DFT results

formula & symmetry & system & method & remark & result & expt. \\
\hline
CdCo3O4 & P3m1 & - & DFT (PBE) & doubtful & DOS within ~0.2 eV of EF 0.504 states/eV per atom; spin polarization around the Fermi energy -84.53 % & - \\
β-trisilicon tetranitride & P63/m & biaxial ε∥ = -1%, (10-10) plane & DFT (PBE) & - & theoretical minimum vertical band gap 4.582 eV & unstrained Si3N4 (cubic spinel, Fd-3m): band gap 4.8 eV (powder, soft X-ray absorption and emission spectroscopy) \\
TaNbN2 & P-6 & - & PET-MAD-S 1.6 (machine-learned potential) & - & bulk elastic modulus 281 GPa & - \\
GeHf3O8 & Pmmm & - & DFT (PBE) & doubtful & theoretical E_gap 1.40 eV & - \\
KGdSiS4 & P21/m & - & PBE+U & - & largest atomic spin magnetic moment 6.870 Bohr magnetons & - \\
CeFeCoGe2 & I-4m2 & +1% biaxial strain in the (001) plane & DFT (PBEsol) & - & theoretical E_gap 0.00 eV & - \\
Pb2Bi2Se5 & P-3m1 & biaxial ε∥ = -2%, (0001) plane & rev-vdW-DF2 & - & volume 28.5 Å³ per atom & - \\
ZrTaTe4 & P-3m1 & - & rev-vdW-DF2 & - & DOS within ~0.2 eV of EF 0.565 states/eV per atom & - \\